DFT results

When Ge<sub>2</sub>N<sub>3</sub>H [P-3] is calculated with HSE, the computed least direct gap is 4.10 eV.

We ran r2SCAN0 on K<sub>2</sub>Hf<sub>3</sub>O<sub>6</sub>(O<sub>2</sub>) [P2<sub>1</sub>/m] and found that its computed least direct gap is 5.21 eV and its density is 5.56 g/cm³.

We ran HSE on Mg4FeS5 [R-3m] and found that its computed least direct gap is 3.17 eV.

When lithium niobium oxide (Li<sub>2</sub>Nb<sub>4</sub>O<sub>11</sub>) [R3c] is calculated with HSE, the computed least direct gap is 4.93 eV and the density is 4.58 g/cm³.

When Te<sub>8</sub>S [C2] is calculated with HSE, the computed least direct gap is 0.80 eV.

When KBa<sub>4</sub>Be<sub>2</sub>Ti<sub>2</sub>B<sub>6</sub>O<sub>18</sub>ICl<sub>2</sub> [P4<sub>2</sub>nm] is calculated with r²SCAN, the computed least direct gap is 3.81 eV.

When As3Cl7 [P-1] is calculated with HSE, the computed least direct gap is 2.68 eV.

We ran HSE on copper vanadium oxide (Cu<sub>3</sub>VO<sub>4</sub>) [Pmn2<sub>1</sub>] and found that its computed least direct gap is 2.18 eV, its density is 5.39 g/cm³ and its energy above competing phases is 61 meV/atom. Experimentally, Cu3VO4 (I-42m) has an optical gap of 1.17 eV (roughly, at an unstated temperature, by diffuse reflectance, on a powder).

We ran HSE on magnesium aluminum tin arsenide (MgAl<sub>2</sub>SnAs<sub>4</sub>) [I-4] and found that its computed least direct gap is 1.51 eV.

When lutetium molybdenum oxide (Lu<sub>2</sub>MoO<sub>6</sub>) [P321] is calculated with HSE, the computed least direct gap is 3.81 eV.

When chalcopyrite BeSiAs2 [I-42d] is calculated with HSE, the computed least direct gap is 1.66 eV and the computed band gap with spin-orbit coupling is 1.55 eV.

We ran r2SCAN+rVV10 on Mg<sub>3</sub>GeTe [R3m] and found that its computed least direct gap is 1.57 eV.